DFT results

* WZ GaAs: PBE0 calculated energy band gap 1.7 eV; vs lab value: GaAs (F-43m): band gap 1.42 eV (300 K, bulk)
* PbSc2ZrO6 (R32, #155), P = 16 GPa: DFT (PBEsol) a 5.538 Å, cell length c 13.03 Å, theoretical density 6.971 g/cm3, average nearest-neighbor distance 2.022 Å, minimum distance from Sc to its nearest neighbors 1.989 Å, longest Sc bond length in the first coordination shell 2.077 Å
* CdSn3O4 (P4mm, #99): HSE06@PBE calculated energy band gap 1.0 eV
* bcc Mo: WC average volume per atom 15 Å³/atom; vs lab value: volume 15.59 Å³/atom (diffraction)
* BaCaSn2O6 (Fm-3m, #225): DFT (PBEsol) compression modulus 156 GPa
* Co2Ag2Al3 (Cm), -1% uniaxial strain along [001]: DFT (PBE) N(E) within ~0.2 eV of E_F 0.501 states/eV per atom, total energy per atom referenced to zero strain 0.574 meV per atom, uniaxial stress (+ tensile, − compressive) -1.177 GPa
* Mn3Co3S8 (R-3m, #166), ε_biax = -1.2% in the (0001) plane: MACE-MPA-0 (machine-learned potential) total energy per atom referenced to zero strain 2.072 meV per atom, avg. in-plane stress (+ = tension) -1.801 GPa
* In2CS (P3m1, #156), ε_biax = +2% in the (0001) plane: DFT (PBE) average volume per atom 22 Å³/atom
* NaAuF4 (I4/mcm, #140), ε_biax = +1% in the (110) plane: DFT (PBEsol) average volume per atom 14 Å³/atom; vs lab value: unstrained NaAuF4 (I4/mcm): volume 13.90 Å³/atom (diffraction)
* KCO2 (Pbam): DFT (PBE) m_e* 1.47 m_0
* Rb2KAsF6 (Fm-3m, #225), in the Rb2KInF6 lattice: mBJ calculated energy band gap 5.8 eV
* Ba3ZrTi2O9 (Amm2, #38), ε_biax = +1% in the (001) plane: r²SCAN+D3(BJ)-ATM m_e* 0.92 m_0
* Al4As3Sb (R3m), at 8 GPa: DFT (LDA) m_e* 0.32 m_0
* NbZrSi2O8 (I-4m2, #119): SevenNet-l3i5 (machine-learned potential) compression modulus 208 GPa
* Al2CoCu (P4/mmm, #123): DFT (r2SCAN) (remark: without LO-TO splitting) highest optical phonon frequency at Γ 369 1/cm
* MnFe4 (I4/mmm), -2% biaxial strain in the (001) plane: SCAN magnetic moment 2.6 Bohr magnetons per atom
* HgZnTe2 (P-4m2, #115), -2.25% uniaxial deformation along [110], cell otherwise fixed: DFT (PBEsol) (remark: doubtful: the gap is so narrow that the bands may be crossed or inverted) calculated minimum direct band gap 0.083 eV
* Au8O3S (P-42m, #111): DFT (LDA) hole effective mass m_h* harmonically averaged over directions 0.665 m_0
* KLuS2 (R-3m): HSE06@PBE calculated energy band gap 3.4 eV; vs lab value: optical gap 4.03 eV (at room temperature, by photoluminescence excitation, on Eu-doped single-crystalline platelets)
* HfGe2SiO8 (Cmm2, #35): DFT (LDA) m_e* 0.36 m_0
* rutile GeO2 (P4_2/mnm, #136): GW (G0W0@PBEsol) calculated minimum direct band gap 3.095 eV; vs lab value: optical gap 5.35 eV (rutile, direct-allowed transition)
* AuGa (Cmmm): DFT (LDA) N(E) within ~0.2 eV of E_F 0.299 states/eV per atom
* HfNb3O8 (Immm, #71): DFT (LDA) N(E) within ~0.4 eV of E_F 0.490 states/eV per atom
* LiSiVO5 (P2_1/m, #11): PBE+U average volume per atom 12 Å³/atom